First-principles data

* La3Rh2ZnGa2 [Amm2]: HSE06 density of states within about 0.4 eV of the Fermi level 0.594 states/eV per atom
* Cr3Si-type Mo3Si: MACE-MPA-0 (machine-learned potential) volume 14.9 Å³/atom; vs experiment: volume 14.64 Å³/atom (diffraction)
* orthorhombic HfVMo2N2 [Amm2]: MACE-MPA-0 (machine-learned potential) volume 12.7 Å³/atom
* trigonal Sn2S3Se [P3m1], +3% (0001) biaxial strain: rev-vdW-DF2 hole mass (harmonic mean over directions) 0.529 m_e, energy relative to the unstrained cell 16.66 meV/atom, mean in-plane stress, positive in tension 3.552 GPa
* PdAl2 [Fm-3m], -0.5% biaxial strain in the (110) plane: r²SCAN-L volume 17.1 Å³/atom
* monoclinic C6H2F4 [P21/c], at a pressure of 6 GPa: HSE06+D3(BJ) calculated smallest direct gap 5.251 eV
* rhombohedral CuSnO3 [R-3]: SevenNet-0 (machine-learned potential) (remark: without LO-TO splitting) highest zone-center phonon frequency 523 cm-1
* monoclinic NbPt2Se6 [C2/m]: LDA density of states within about 0.2 eV of the Fermi level 0.573 states/eV per atom
* monoclinic V3SnO8 [P2], +0.75% (100) biaxial strain: r²SCAN lattice constant a 4.503 Å, lattice constant b 5.550 Å, lattice constant c 4.975 Å, density 5.336 g/cm³, mean distance to the nearest neighbour 1.868 Å, shortest distance from V to its first shell of neighbours 1.824 Å
* ZrNbSi2Sb2 [P4mm]: GGA-PBEsol elastic constant C33 241.5 GPa, elastic constant C44 113.8 GPa, Poisson's ratio (Hill average) 0.201, longitudinal speed of sound in a polycrystal 6.072 km/s, transverse speed of sound in a polycrystal 3.715 km/s, elastic Debye temperature 459.2 K
* spinel Ni2GeO4, uniaxial [110] strain of -1.5%: GGA-PBEsol net magnetic moment 0.57 μB/atom
* RbKCdO2 [I4mm], +3% biaxial strain in the (001) plane, other dimensions held: revTPSS (remark: doubtful) hole mass (harmonic mean over directions) 2.457 m_e
* monoclinic MgHfSi2O7 [C2]: SCAN+rVV10 onset of strong absorption (10 per μm) 6.459 eV, reflectance at 589 nm 7.761 %, refractive index at 589 nm 1.772, extinction coefficient at 589 nm 0.000, refractive index at 193 nm 2.313, extinction coefficient at 193 nm 0.123
* monoclinic Sr2LuInTe4 [P2/m]: r²SCAN bulk modulus 36 GPa
* bismite (Bi2O3), +4.5% biaxial strain parallel to (001), zero out-of-plane strain: r²SCAN mean distance to the nearest neighbour 2.148 Å, shortest distance from Bi to its first shell of neighbours 2.121 Å, longest distance from Bi to its first shell of neighbours 2.931 Å
* AlF3 [Pm-3m]: GGA-PBEsol lowest optical phonon at the zone centre (negative if imaginary) 216.6 cm⁻¹, mean electronic relative permittivity 1.915, long-wavelength refractive index (mean over directions) 1.384, birefringence (extraordinary less ordinary index) 0.000; vs experiment: AlF3 (R-3c): refractive index 1.376
* AlB2-type TiB2 [P6/mmm]: r²SCAN density of states within about 0.2 eV of the Fermi level 0.134 states/eV per atom, shear modulus (Hill average) 268.4 GPa, Young's modulus (Hill average) 599.5 GPa, elastic constant C11 678.9 GPa, elastic constant C12 66.19 GPa, elastic constant C13 103.3 GPa; vs experiment: shear modulus 237 GPa (ceramic), Young's modulus 530 GPa (ceramic, 298 K, approximate, sonic velocity), C11 654.4 GPa (single crystal, 300 K), C12 48.98 GPa (single crystal, 300 K), C13 98.4 GPa (single crystal, 300 K, rectangular parallelepiped resonance)
* orthorhombic RbGaTe2 [Ama2]: r²SCAN formation energy -0.80 eV/atom
* Hf6CuTeSe [P-6]: GGA-PBEsol formation energy -0.49 eV/atom
* rhombohedral RbBaCl3 [R-3]: mBEEF calculated band gap 5.86 eV
* orthorhombic RhAgPtNiAl4 [Pmmm]: PET-OMat-S (machine-learned potential) (remark: without LO-TO splitting) highest zone-center phonon frequency 360 cm-1
* trigonal TaNbW2Co8 [P3m1], uniaxial [1-100] strain of -3%: PET-OMat-S (machine-learned potential) energy relative to the unstrained cell 11.39 meV/atom, uniaxial stress, positive in tension -10.09 GPa
* trigonal In5GaP3Sb3 [P3m1]: GGA-PBEsol bulk modulus 53 GPa
* rhombohedral Mg4PdZn2 [R-3m]: r²SCAN lattice constant a 4.537 Å, lattice constant c 21.75 Å, density 4.297 g/cm³, mean distance to the nearest neighbour 2.717 Å
* tetragonal V5Cr3 [P4/mmm]: GGA-PBEsol (remark: doubtful: two programs disagree under PBEsol) reflectance at 589 nm 60.95 %, refractive index at 589 nm 4.090, extinction coefficient at 589 nm 3.998, refractive index at 193 nm 0.673, extinction coefficient at 193 nm 2.306
* orthorhombic Ge3Pb5 [Fmm2]: PET-MAD-S 1.6 (machine-learned potential) bulk modulus 42 GPa
* trigonal Zr3Se2Te4 [P-3m1], -2.25% (0001) biaxial strain: SOGGA density of states within about 0.2 eV of the Fermi level 0.308 states/eV per atom
* C10H6Cl2N2O4 [P-1]: r²SCAN+D4 volume 11.6 Å³/atom; vs experiment: volume 12.31 Å³/atom (275 K, diffraction)
* monoclinic SnGeSTe [Pm]: HSE06 mean electron effective mass 0.29 m_e
* CuNiO2 [C2/m], spins up-up-down: HSE06 largest spin moment on one atom 1.692 μB
* rhombohedral CsYS2 [R-3m]: LAK hole mass (harmonic mean over directions) 0.674 m_e
* AgPtAu6 [I4/mmm], +2.25% biaxial strain in the (110) plane: r²SCAN (remark: doubtful) density of states within about 0.2 eV of the Fermi level 0.288 states/eV per atom, energy relative to the unstrained cell 5.849 meV/atom